Task: estimate the PBE0@PBE result for CdSnTe4Tl2 (I-42m, No. 121) (-1.5% uniaxial strain along [110]).
Answer: calculated bandgap 1.47 eV

Task: estimate the DFT (PBE) result for F2HIn (P4/mmm, No. 123) (-0.8% biaxial strain in the (001) plane).
Answer: calculated bandgap 1.17 eV

Task: estimate the HSE06+D3(BJ) result for Na3Bi (Fm-3m) (at 2 GPa).
Answer: calculated bandgap 0.40 eV
Experiment gives Na3Bi (bilayer (two triple layers), (001) oriented, P63/mmc) a band gap of 0.41 eV (few layers, film, 2 layers, 5 K, scanning tunnelling spectroscopy).

Q: What does r2SCAN meta-GGA give for Li13Sn5 (P-3m1, No. 164) (+1.6% uniaxial strain along [1-100])?
A: The calculated bandgap is 0.00 eV.

Task: estimate the DFT (PBE) result for ordered AgCl0.5Br0.5 (Imma, No. 74) (+2.4% biaxial strain in the (001) plane).
Answer: calculated bandgap 0.61 eV

Q: What does DFT (PBE) give for a sheet of NbSnS4 (+1.5% uniaxial strain in its plane, at right angles to a shortest lattice vector)?
A: The calculated bandgap is 0.00 eV.

Task: estimate the r2SCAN meta-GGA result for Ga6NP3Sb2 (P3m1, No. 156) (on the lattice of In6NP3Sb2).
Answer: calculated bandgap 0.00 eV

Q: What does DFT (PBE) give for Al7CoTi4 (Imm2, No. 44) (-3% biaxial strain in the (001) plane)?
A: The calculated bandgap is 0.00 eV.

Q: What does HSEsol give for Mo2O11Ta2 (R-3m, No. 166)?
A: The calculated bandgap is 3.93 eV.

Task: estimate the PBE+D3(BJ) result for AlSb (F-43m).
Answer: calculated bandgap 1.22 eV
In experiments on AlSb (F-43m), the band gap is 1.65 eV (indirect).

Q: What does PBE0@PBE give for a free-standing 2D crystal of MoS3SeW (-1.6% uniaxial strain in its plane, at right angles to a shortest lattice vector)?
A: The calculated bandgap is 2.94 eV.

Q: What does PW91 give for W2B (I4/mcm) (-3% biaxial strain in the (001) plane, other dimensions held)?
A: The calculated bandgap is 0.00 eV.
As measured, unstrained W2B (I4/mcm) has a band gap of 0 eV (a metal, no gap).

Task: estimate the revTPSS result for BMoW (P3m1, No. 156) (on the lattice of WMoC).
Answer: calculated bandgap 0.00 eV

Task: estimate the optB86b-vdW+U result for CdSnS2 (R3m).
Answer: calculated bandgap 0.83 eV

Q: What does DFT (PBEsol) give for CaMoO2S (P4/mmm)?
A: The calculated bandgap is 0.00 eV.

Task: estimate the HSE06@PBE result for Cd5Se6Zn (R3, No. 146).
Answer: calculated bandgap 1.53 eV

Task: estimate the DFT (PBE) result for GaO3Sc (R3c, No. 161).
Answer: calculated bandgap 3.49 eV

Q: What does r2SCAN meta-GGA give for zinc-blende AsGa?
A: The calculated bandgap is 0.94 eV.
As measured, it has a band gap of 1.43 eV (bulk).

Task: estimate the GW (G₀W₀@PBE) result for Br2ClRb (P4/mmm, No. 123) (remark: doubtful: the step to a band edge, which was taken from another method's bands, may not hold here).
Answer: calculated bandgap 3.84 eV

Task: estimate the DFT (PBEsol) result for CdLaO4Sc (I4mm, No. 107).
Answer: calculated bandgap 0.89 eV

Task: estimate the PBE+SOC result for ordered Si0.75Ge0.25O2 (C2, No. 5) (+1.12% shear strain between [010] and [001]).
Answer: calculated bandgap 4.83 eV

Q: What does PBE0 give for ordered Sc0.8Ga0.2N (R-3m, No. 166) (on the lattice of Sc4InN5)?
A: The calculated bandgap is 2.13 eV.

Q: What does rSCAN give for 2H-Se2W (P63/mmc, No. 194)?
A: The calculated bandgap is 0.97 eV.
Experiment gives it a band gap of 1.2 eV (indirect).

Q: What does r2SCAN meta-GGA give for TaTiS3Te (P3m1)?
A: The calculated bandgap is 0.00 eV.

Task: estimate the DFT-LDA result for AgBiCl6Cs2 double perovskite (-1.2% biaxial strain in the (111) plane).
Answer: calculated bandgap 1.24 eV
Experimentally, unstrained AgBiCl6Cs2 (cubic double perovskite, Fm-3m) has a band gap of 2.77 eV (powder, optical absorption).

Q: What does DFT (PBE) give for HfZrN2 (C2/m) (on the lattice of HfTiN2)?
A: The calculated bandgap is 0.00 eV.

Q: What does DFT (PBE) give for CoMn2Sn (F-43m, No. 216)?
A: The calculated bandgap is 0.00 eV.

Q: What does DFT (PBEsol) give for KLiSe (P4/nmm, No. 129)?
A: The calculated bandgap is 2.58 eV.

Q: What does GW (G₀W₀@PBE) give for YAH (AlO3Y)?
A: The calculated bandgap is 5.40 eV.

Q: What does r2SCAN meta-GGA give for TaNb2CN2 (Imm2) (-1.5% biaxial strain in the (001) plane)?
A: The calculated bandgap is 0.00 eV.

Q: What does r2SCAN meta-GGA give for As4CdIn4S (R3m, No. 160) (+1.5% biaxial strain in the (10-10) plane, other dimensions held)?
A: The calculated bandgap is 0.00 eV.

Task: estimate the HSE06+D3(BJ) result for Al2LaO6Y (I-42m, No. 121) (at 1.5 GPa).
Answer: calculated bandgap 5.16 eV